First-principles data

According to PBEsol, SiSe₂ (C222₁) has a volume of 28 Å^3/atom. Measurements on SiSe2 (Ibam) find a volume of 28.28 Å³/atom (diffraction).